First-principles data

Calculations on AuZn in Pm-3m, cubic (same cell size and shape as CuZn) with RPBE yield a density of states within about 0.2 eV of the Fermi level of 0.214 states/eV per atom, a mean Fermi velocity of 15.58 10⁵ m/s, a shear modulus (Hill average) of 53.40 GPa, a Young's modulus (Hill average) of 150.8 GPa, an elastic constant C11 of 306.3 GPa and an elastic constant C12 of 277.1 GPa. Calculations on AuCu5Sn6 in P-3m1, trigonal with r²SCAN+rVV10 yield a density of states within about 0.4 eV of the Fermi level of 0.307 states/eV per atom. Calculations on Ga5AlP5Sb in P3m1, trigonal with r²SCAN yield a shear modulus (Hill average) of 50.05 GPa, a Young's modulus (Hill average) of 124.2 GPa, an elastic constant C11 of 152.6 GPa, an elastic constant C12 of 49.20 GPa, an elastic constant C13 of 32.60 GPa and an elastic constant C33 of 183.6 GPa. Calculations on LaTiSi2 in Pmn21, orthorhombic (biaxial ε∥ = +1%, (001) plane) with LDA yield a volume of 19.0 Å³/atom. Calculations on CdSnSb2 in R3m, rhombohedral (under biaxial strain of -4.5% in the (0001) plane, other dimensions fixed) with PBE yield a density of states within about 0.2 eV of the Fermi level of 0.222 states/eV per atom, a mean Fermi velocity of 5.223 10⁵ m/s, an energy relative to the unstrained cell of 46.16 meV/atom and a mean in-plane stress, positive in tension of -4.890 GPa. With PET-OMAD-S+D3(BJ) (machine-learned potential), we obtain for ordered In0.5Al0.5P0.5As0.5 in R3m, rhombohedral (biaxial ε∥ = -1%, (0001) plane) a volume of 23.1 Å³/atom. With PBE, we obtain for HfZr2O6 in I4/mmm, tetragonal (6 GPa) a theoretical smallest direct gap of 3.648 eV. In experiments on GeBi2Te4 (R-3m), the volume is 29.61 Å³/atom (diffraction). Calculations on GeBi2Te4 in I-4m2 with PET-MAD-S 1.6 (machine-learned potential) yield a volume of 33.7 Å³/atom.